When RbGaGeBr2Cl4 (C2) is calculated with TPSSh (remark: doubtful: it includes the strain energy of another functional's geometry), the energy of mixing from RbGaGeBr6 and RbGaGeCl6 in the P312 structure is 0.455 meV/atom.
We ran HSE on orthorhombic KAuSe (Cmcm, #63) (remark: without LO-TO splitting) and found that its highest zone-center phonon frequency is 230 cm-1.
We ran r²SCAN on monoclinic PdAlTe$_4$ (C2/m, #12) (-0.8% (001) biaxial strain) and found that its longest distance from Te to its first shell of neighbours is 2.773 Å.
We ran r2SCAN+D3(BJ)-ATM on tetragonal CsMgH$_2$F (P4/mmm, #123) and found that its mean electron effective mass is 0.41 m_e.
When tetragonal ordered Ba$_{0.5}$Sr$_{0.5}$SnN$_2$ (I$\bar{4}$, #82) (uniaxially strained by -1% along [110]) is calculated with r²SCAN, the static dielectric constant is 15.9.
When tetragonal Cu$_2$HgTiTe$_4$ (I$\bar{4}$2m, #121) is calculated with PET-OMAD-S (machine-learned potential), the lowest optical phonon at the zone centre (negative if imaginary) is 26.24 cm⁻¹.
We ran AM05 on orthorhombic CaMgO$_2$ (Pmmn, #59) and found that its calculated band gap is 4.15 eV.
We ran HSE on orthorhombic GaAl$_3$N$_3$P (Amm2, #38) (at 1.5 GPa) and found that its calculated band gap is 0.40 eV.
We ran r²SCAN on trigonal Y$_3$As$_2$Bi (P$\bar{3}$m1, #164) and found that its lattice constant a is 4.207 Å, its lattice constant c is 10.49 Å, its density is 6.461 g/cm³, its mean distance to the nearest neighbour is 2.957 Å, its shortest distance from Bi to its first shell of neighbours is 3.123 Å and its longest distance from Bi to its first shell of neighbours is 3.123 Å.
When Ba4SrTe5 (I4/mmm) is calculated with vdW-DF2, the hole mass (harmonic mean over directions) is 0.416 m_e.
We ran r²SCAN on trigonal Ge$_5$SnS$_4$Se$_2$ (P$\bar{3}$m1, #164) and found that its formation energy is -0.18 eV/atom.
We ran r²SCAN on tetragonal BaRhGa (P4/nmm, #129) and found that its lowest optical phonon at the zone centre (negative if imaginary) is 60.14 cm⁻¹.
We ran MN12-SX on orthorhombic TaMoRhPt (Pmmm, #47) and found that its calculated band gap is 0.00 eV.
We ran r²SCAN on trigonal ZrSiC$_2$ (P3m1, #156) (at 10 GPa) and found that its change in volume is -5.321 %.
We ran CAM-B3LYP on rhombohedral SrCdAsI (R$\bar{3}$m, #166) (-1% (0001) biaxial strain) (remark: doubtful: the k-mesh, or the interpolation on it, may be too coarse) and found that its calculated band gap is 4.59 eV.
We ran DFT-LDA on triclinic KRbZrClI$_3$Br$_2$ (P1, #1) and found that its volume is 33.8 Å³/atom.
We ran HISS on Co2Ga3 (P-3m1) (remark: without LO-TO splitting) and found that its highest zone-center phonon frequency is 293 cm-1.
When CdHgS2 (I-42d) (+0.5% biaxial strain in the (100) plane) is calculated with r2SCAN-L, the energy relative to the unstrained cell is 0.097 meV/atom and the mean in-plane stress, positive in tension is 0.187 GPa.
We ran PET-MAD-S 1.6 (machine-learned potential) on tetragonal MgScZnPt (P4mm, #99) and found that its volume is 17.4 Å³/atom.
When cubic YLaPdCu (F$\bar{4}$3m, #216) is calculated with GGA-PBEsol, the density of states within about 0.2 eV of the Fermi level is 0.776 states/eV per atom, the mean Fermi velocity is 4.264 10⁵ m/s, the shear modulus (Hill average) is 22.23 GPa, the Young's modulus (Hill average) is 60.89 GPa, the elastic constant C11 is 110.1 GPa and the elastic constant C12 is 61.51 GPa.
When monoclinic LuInNb$_2$O$_8$ (Cm, #8) is calculated with GGA-PBEsol, the static dielectric constant is 24.8.
When trigonal BaBeAsH (P3m1, #156) is calculated with PBEsol on HSE06 bands + spin-orbit coupling, the electron mobility at 300 K (mean over directions) is 40.26 cm²/(V s), the electron mobility at 300 K (in the basal plane) is 45.65 cm²/(V s), the electron mobility at 300 K (along c) is 29.48 cm²/(V s) and the hole mobility at 300 K (along c) is 26.24 cm²/(V s).
When rhombohedral MgPSe$_3$ (R$\bar{3}$, #148) is calculated with r2SCAN+rVV10, the volume is 23.8 Å³/atom. In experiments on MgPSe3 (R-3), the volume is 23.91 Å³/atom (diffraction).
When TaRuAgCu (Pmmm) is calculated with GGA-PBEsol, the density of states within about 0.2 eV of the Fermi level is 0.737 states/eV per atom, the mean Fermi velocity is 3.326 10⁵ m/s, the shear modulus (Hill average) is 58.85 GPa, the Young's modulus (Hill average) is 161.4 GPa, the Drude plasma energy (mean over directions) is 4.565 eV and the resistivity times mean free path, ρλ (mean over directions) is 10.38 10⁻¹⁶ Ω m².